DFT results

Cd₂Si₂PAs₃ (C2), P1 site ordering, fraction of unlike pairs = 67% by hybrid DFT (HSE06) -> computed band gap 1.75 eV
InSc₅N₆ (P2/m) by HSEsol -> computed band gap 1.50 eV
1T-NbS2 (P-3m1), at 1.5 GPa by r²SCAN+rVV10+SOC -> computed band gap 0.00 eV [observed: NbS2 (P63/mmc) at ambient pressure: band gap = 0 eV (a metal, no gap)]
HfZr2CrC4 (P-1), C2/m order by hybrid DFT (HSE06) -> computed band gap 0.00 eV
TaNb5Co4Ni2 (Imm2) by TM -> computed band gap 0.00 eV
Sn₄HfS₇Se₃ (P3m1) by evGW0@PBEsol -> computed band gap 1.46 eV
Co2PtAl3 (P4/mmm) by rev-vdW-DF2 -> computed band gap 0.00 eV
FeCuBi2O6 (R3) by DFT (r2SCAN) (remark: not the ground state; doubtful) -> computed band gap 0.00 eV
C23H6F10O2S2 (P-1), at 1 GPa by rVV10 -> computed band gap 1.23 eV
CdO (P63mc) by vdW-DF2 -> computed band gap 0.00 eV [observed: CdO (phase not stated): band gap = 0.84 eV (low-temperature data where available)]
Mn₃Se₄ (P6₃/m), spin-restricted by MS0 -> computed band gap 0.00 eV
rock-salt sodium hydride by hybrid DFT (HSE06) -> computed band gap 4.87 eV
In₂ZnPt₂ (P3̄m1), at p = 8 GPa by hybrid DFT (HSE06) -> computed band gap 0.00 eV
PdFe₃Ir₃ (Cmcm) by SCAN -> computed band gap 0.00 eV
Ru₂InYO₇ (Imma) by DFT-PBEsol (remark: not the ground state) -> computed band gap 0.00 eV
Be4Zn2Se5Te (P3m1), +1% biaxial strain in the (0001) plane, other dimensions held by evGW0@r²SCAN -> computed band gap 3.41 eV